{"formula": "Zn6MgSe5Te2", "sg": "R3m", "case": "biaxially strained by -0.8% in the (0001) plane", "xc": "r2SCAN meta-GGA", "a [Å]": 4.088, "c-axis length [Å]": 71.44, "ρ [g cm⁻³]": 5.140, "mean nearest-neighbour (NN) spacing [Å]": 2.494, "shortest center-to-vertex distance in the Te coordination polyhedron [Å]": 2.572, "maximum first-shell bond length around tellurium [Å]": 2.674}
{"formula": "Al2Ru", "sg": "I4/mmm", "case": "+2% strain applied along the [110] axis", "xc": "r2SCAN meta-GGA", "a [Å]": 3.150, "c-axis length [Å]": 8.382, "ρ [g cm⁻³]": 6.191, "mean nearest-neighbour (NN) spacing [Å]": 2.579, "shortest center-to-vertex distance in the Ru coordination polyhedron [Å]": 2.579, "maximum first-shell bond length around ruthenium [Å]": 3.150, "observed": "unstrained Al2Ru (Fddd): density 6.206 g/cm³ (X-ray)"}
{"formula": "Ga4AsBi3", "sg": "P-43m", "xc": "r2SCAN meta-GGA", "a [Å]": 6.179, "ρ [g cm⁻³]": 6.902, "mean nearest-neighbour (NN) spacing [Å]": 2.606}
{"formula": "HRhS2", "sg": "Pmn2_1", "case": "biaxially strained by -1.6% in the (010) plane", "xc": "HSE06+D3", "a [Å]": 3.467, "cell length b [Å]": 7.956, "c-axis length [Å]": 4.518, "ρ [g cm⁻³]": 4.478, "mean nearest-neighbour (NN) spacing [Å]": 1.826, "shortest center-to-vertex distance in the Rh coordination polyhedron [Å]": 2.311}
{"formula": "SbGaO3", "sg": "Cm", "xc": "r2SCAN meta-GGA", "a [Å]": 5.347, "cell length b [Å]": 5.282, "c-axis length [Å]": 4.647, "ρ [g cm⁻³]": 6.075, "mean nearest-neighbour (NN) spacing [Å]": 1.918, "conventional-cell β [°]": 94.08}
{"formula": "MgB4", "sg": "Pnma", "case": "+3.6% biaxial strain in the (001) plane", "xc": "HSE06 hybrid DFT", "a [Å]": 5.646, "cell length b [Å]": 4.531, "c-axis length [Å]": 7.222, "ρ [g cm⁻³]": 2.428, "mean nearest-neighbour (NN) spacing [Å]": 1.864, "shortest center-to-vertex distance in the Mg coordination polyhedron [Å]": 2.352, "observed": "MgB4 (Pnma): a = 5.464, b = 4.428, c = 7.472 Å (diffraction, on the paper's own axes); unstrained MgB4 (Pnma): density 2.495 g/cm³ (pycnometry)"}
{"formula": "HgFeO", "sg": "C2/m", "case": "ferromagnetic", "xc": "DFT (PBEsol)", "a [Å]": 8.786, "cell length b [Å]": 3.603, "c-axis length [Å]": 6.188, "ρ [g cm⁻³]": 9.476, "mean nearest-neighbour (NN) spacing [Å]": 2.112, "conventional-cell β [°]": 102.9}
{"formula": "rhombohedral S", "case": "biaxially strained by +0.75% in the (0001) plane", "xc": "HSE06+D3", "a [Å]": 11.00, "c-axis length [Å]": 4.511, "ρ [g cm⁻³]": 2.026, "mean nearest-neighbour (NN) spacing [Å]": 2.045, "shortest center-to-vertex distance in the S coordination polyhedron [Å]": 2.045, "maximum first-shell bond length around sulfur [Å]": 2.045, "observed": "unstrained S (epsilon rhombohedral (S6 rings), R-3): density 2.14 g/cm³; unstrained S (rhombohedral, S6 rings, R-3): a = 10.818, c = 4.28 Å (298 K, X-ray diffraction)"}